RPBE predicts that Sn₃ZrS₈ (space group R3̄m) (under uniaxial strain of -3% in the [0001] direction) has a cell volume per atom of 25.0 Å³/atom. DFT (PBE) gives cubic perovskite cesium cadmium fluoride (ε_biax = +1% in the (111) plane) a cell volume per atom of 19.1 Å³/atom. DFT (PBE) gives AgNaO (space group Pnma) (external pressure of 8 GPa) a cell volume per atom of 13.3 Å³/atom. In experiments on AgNaO (I-4m2) at ambient pressure, the volume is 17.37 Å³/atom (diffraction). bond-order (force field) predicts that CdZnTe2 (space group I-42d) has a cell volume per atom of 30.5 Å³/atom. DFT (PBE) gives Cu₅Ca (space group P6/mmm) a cell volume per atom of 15.3 Å³/atom. rev-vdW-DF2 predicts that CrSnTe3 (space group R-3) has a cell volume per atom of 29.5 Å³/atom. DFT (PBEsol) gives PdFeMn (space group P3m1) (remark: not the ground state) a cell volume per atom of 13.3 Å³/atom. PET-OMat-S (machine-learned potential) predicts that Ni₈PtFe₃ (space group Pmmm) (ε_biax = -3% in the (100) plane) has a cell volume per atom of 11.0 Å³/atom. GFN1-xTB (tight binding) gives NbSSe (space group P6̄m2) (under uniaxial strain of -1.5% in the [0001] direction) a cell volume per atom of 16.2 Å³/atom. DFT (PBE) predicts that Co₄MoHf (space group F4̄3m) has a cell volume per atom of 12.8 Å³/atom. DFT (PBEsol) predicts that rock-salt GaP (space group Fm-3m) has a cell volume per atom of 16.5 Å³/atom. In the lab, GaP (F-43m) shows a volume of 20.24 Å³/atom (diffraction). SevenNet-l3i5 (machine-learned potential) predicts that ZrMoTe8 (space group P422) has a cell volume per atom of 31.0 Å³/atom. DFT (PBEsol) predicts that NbTaTi₂N₄ (space group Pmm2) has a cell volume per atom of 9.9 Å³/atom. DFT-LDA gives rock-salt silver(I) bromide (external pressure of 2 GPa) a cell volume per atom of 21.0 Å³/atom. Experimentally, AgBr (Fm-3m) at ambient pressure has a volume of 24.07 Å³/atom (diffraction). vdW-DF predicts that ordered In₀.₅Ga₀.₅N (space group P3m1) has a cell volume per atom of 14.7 Å³/atom. PET-OMat-S (machine-learned potential) gives SnKAsCl₂ (space group P6̄m2) a cell volume per atom of 33.7 Å³/atom. DFT (PBE) predicts that Zn₂MgSe₃ (space group Pmm2) has a cell volume per atom of 24.7 Å³/atom. rigid-ion Morse (force field) predicts that Ti₄CaSrBa₂O₁₂ (space group I4/mmm) (ε_biax = -1% in the (110) plane) has a cell volume per atom of 12.2 Å³/atom. AM05 predicts that Al2NP (space group R3m) (-3% uniaxial strain along [1-100]) has a cell volume per atom of 14.8 Å³/atom. DFT (PBEsol) predicts that Mn₂FeCuO₆ (space group R3) has a cell volume per atom of 9.4 Å³/atom. MACE-MPA-0 (machine-learned potential) predicts that TiSnPb₂O₆ (space group P4mm) has a cell volume per atom of 13.8 Å³/atom. r2SCAN meta-GGA gives AlScInLuO₆ (space group R3) a cell volume per atom of 11.5 Å³/atom. SevenNet-l3i5 (machine-learned potential) predicts that L10 FeNi (ε_biax = +1.5% in the (100) plane) has a cell volume per atom of 11.4 Å³/atom. When unstrained FeNi (P4/mmm) is measured, the volume is 11.49 Å³/atom (diffraction). PBE+D3(BJ) gives ordered Mg₀.₅Zn₀.₅O (space group P4̄m2) a cell volume per atom of 12.0 Å³/atom. DFT (PBEsol) predicts that cinnabar HgTe (space group P3121) has a cell volume per atom of 29.9 Å³/atom. When HgTe (F-43m) is measured, the volume is 33.85 Å³/atom (diffraction). DFT (PBEsol) gives Nb2TiVO8 (space group Cm) (-0.8% biaxial strain in the (001) plane) a cell volume per atom of 12.4 Å³/atom. revTPSS predicts that ordered Si₀.₅Sn₀.₅ (space group Cm) (ε_biax = +1% in the (001) plane) has a cell volume per atom of 21.1 Å³/atom. MACE-MPA-0 (machine-learned potential) gives Ir₄AlLiO₈ (space group F4̄3m) a cell volume per atom of 11.1 Å³/atom. DFT (PBE) gives MgSr₂B₂O₆ (space group C2/m) (ε_biax = -1.5% in the (010) plane) a cell volume per atom of 11.4 Å³/atom. Experiment gives unstrained MgSr2B2O6 (C2/m) a volume of 11.35 Å³/atom (113 K, diffraction). DFT-LDA gives IrRu (space group R3̄m) a cell volume per atom of 13.5 Å³/atom. PET-OMAD-S (machine-learned potential) gives RuGe (space group Pm3̄m) a cell volume per atom of 13.5 Å³/atom. DFT-LDA gives NiPd₄Pt₃Si₈ (space group Pm) (external pressure of 3 GPa) a cell volume per atom of 14.0 Å³/atom.